First-principles data

A (001) slab of monoclinic AgCuF4 (silver copper fluoride) in P2_1/c, no. 14 (8.0 Å film) was studied in DFT (LDA), where its calculated energy band gap equals 0.00 eV. Within DFT-PBEsol, tetragonal MgSc2Se4 (magnesium scandium selenide) in I4_1/amd, no. 141 is found to have a unit-cell edge length a of 7.853 Å and a c of 11.08 Å. A (001) slab of rock-salt ZrN in Fm-3m, no. 225 (6.9 Å film) was studied in PET-OMat-S (machine-learned potential), where its surface energy per unit area equals 1.15 J m-2. CdCl2-type CoCl2 in R-3m was studied in LDA+U (remark: doubtful: the run may have ended in a false, metastable or unconverged electronic or spin state), where its calculated energy band gap equals 0.00 eV. Measurements on it find an optical gap of 3.35 eV (single crystal, charge-transfer absorption edge). A (100) slab of tetragonal SnSb (tin antimonide) in I-4m2, no. 119 (12.1 Å film) was studied in optB88-vdW, where its work function equals 4.28 eV. The (11-20) surface of θ-TaN in P-6m2 (7.3 Å film) was studied in DFT (r2SCAN), where its DOS within ~0.2 eV of E_F equals 0.490 states/eV per atom. Within DFT (LDA), CdHgZn2Se4 in Pm is found to have a mean atomic volume of 24.3 Å3/atom. Within vdW-DF-C09, As replacing S (As_S) (site 2 of 3) in trigonal Pt2S3Te in P3m1, no. 156 (1 in 12) is found to have a DOS within ~0.4 eV of E_F of 0.294 states/eV per atom. tetragonal intermetallic TiVCu3In3 in P4mm, no. 99 was studied in revPBE, where its DOS within ~0.4 eV of E_F equals 0.727 states/eV per atom. A neutral vacant Si site (Va_Si) in stishovite (SiO2) in P4_2/mnm, no. 136 (24-atom cell) was studied in DFT (LDA) (remark: doubtful: the moment doesn't fit the electron count, so bands are partly filled on this k-mesh), where its total spin magnetic moment of the cell equals 2.956 Bohr magnetons and its maximum site-projected spin moment equals 0.423 Bohr magnetons. A (0001) slab of A-La2O3 (18.1 Å film) was studied in DFT-PBE, where its calculated energy band gap equals 4.01 eV. In experiments on bulk La2O3 (P-3m1), the band gap is 6.0 eV (approximate). Ge2Sb2Se3S2 in Cm was studied in DFT (LDA), where its density equals 5.412 g/cm3, its mean nearest-neighbour (NN) spacing equals 2.589 Å, its unit-cell edge length a equals 12.25 Å, its b-axis length equals 5.544 Å, its c equals 8.672 Å and its angle β between the conventional lattice vectors a and c equals 134.0 deg. A (001) slab of monoclinic intermetallic CaAgZn in C2/m, no. 12 (21.1 Å film) was studied in PET-OMat-S (machine-learned potential), where its surface energy per unit area equals 0.52 J m-2. Within PET-MAD-S 1.6+D3(BJ) (machine-learned potential), hexagonal InS (indium sulfide) in P6_3/mmc, no. 194 is found to have a mean atomic volume of 26.3 Å3/atom. Experimentally, InS (Pnnm) has a volume of 23.29 Å³/atom (diffraction). Within r2SCAN+rVV10, orthorhombic YRe2SiC in Cmcm, no. 63 is found to have a DOS within ~0.4 eV of E_F of 0.453 states/eV per atom. Within DFT-PBE, a (11-20) slab of rhombohedral Sn2GeSi in R3m, no. 160 (8.7 Å film, hydrogen-capped) is found to have an electron affinity of 3.73 eV. Within DFT (LDA), a sheet of monoclinic Hf2S2SeTe in Pm, no. 6 (1 layer) (remark: doubtful) is found to have a work function of 5.11 eV. tetragonal Be2TeSe in P-4m2, no. 115 was studied in DFT-PBEsol, where its mean atomic volume equals 19.4 Å3/atom. monoclinic InGa2Al3As5P in Cm, no. 8 was studied in HSE06@PBE, where its calculated energy band gap equals 1.78 eV. Within DFT-PBE, Cr replacing Mn (Cr_Mn) (site 1 of 2) in triclinic intermetallic Mn4Al11 in P-1, no. 2 (1 in 8) is found to have a substitution energy of 0.54 eV. Within r2SCAN0, a (110) slab of tetragonal YPaO4 (yttrium protactinium oxide) in I4_1/amd, no. 141 (5.7 Å film) is found to have an electron affinity of 0.71 eV. P replacing C (P_C) in cubic antiperovskite MgCNi3 (1 in 8) was studied in DFT-PBEsol, where its substitution energy equals -0.72 eV. Within DFT (LDA), neutral interstitial F (F_i) in orthorhombic Si4CGe3 in Amm2, no. 38 (32-atom cell) is found to have a DOS within ~0.4 eV of E_F of 0.169 states/eV per atom. A (11-20) slab of trigonal Cu2GaAlO4 (copper gallium aluminum oxide) in P-3m1, no. 164 (5.9 Å film) was studied in DFT-PBEsol, where its electron affinity equals 3.96 eV.